{"compound": "BaCdGa2Pt", "space_group": "I-4m2, tetragonal", "method": "PBEsol", "volume [Å³/atom]": 22.4}
{"compound": "ordered ZrSe1.5Te0.5", "space_group": "C2/m, monoclinic", "system": "+1.5% strain applied along the [010] axis", "method": "r2SCAN+D3(BJ)", "volume [Å³/atom]": 27.3}
{"compound": "LuCuO3", "space_group": "Pbcm", "method": "MACE-MPA-0 (machine-learned potential)", "volume [Å³/atom]": 11.9}
{"compound": "Al2CGa", "space_group": "R-3m, rhombohedral", "method": "MACE-MPA-0 (machine-learned potential)", "volume [Å³/atom]": 14.8}
{"compound": "Ir3CuAl3", "space_group": "R3m", "system": "-3.6% biaxial strain in the (10-10) plane", "method": "r2SCAN", "volume [Å³/atom]": 13.4}
{"compound": "cubic CuF6Zr", "space_group": "Fm-3m, cubic", "method": "rev-vdW-DF2", "volume [Å³/atom]": 16.4}
{"compound": "BeCaO2", "space_group": "I-42d, tetragonal", "method": "LDA", "volume [Å³/atom]": 9.7}
{"compound": "Ga2Se2Te", "space_group": "I4_1md, tetragonal", "system": "biaxially strained by +1% in the (100) plane", "method": "HSE06", "volume [Å³/atom]": 29.9, "measured": "unstrained Ga2Se2Te (I41md): volume 28.26 Å³/atom (diffraction)"}
{"compound": "ordered GeSTe0.5Se0.5", "space_group": "Pmc2_1, orthorhombic", "method": "rev-vdW-DF2", "volume [Å³/atom]": 22.9}
{"compound": "antifluorite GeMg2", "space_group": "Fm-3m, cubic", "system": "+1% strain applied along the [001] axis", "method": "r2SCAN", "volume [Å³/atom]": 21.5}
{"compound": "CoGeNb", "space_group": "Pnma, orthorhombic", "system": "+2.25% strain applied along the [001] axis", "method": "PBEsol", "volume [Å³/atom]": 13.8}
{"compound": "NbS", "space_group": "P-6m2, hexagonal", "system": "+0.75% strain applied along the [1-100] axis", "method": "HISS", "volume [Å³/atom]": 15.2, "measured": "unstrained NbS (P-6m2): volume 15.55 Å³/atom (diffraction)"}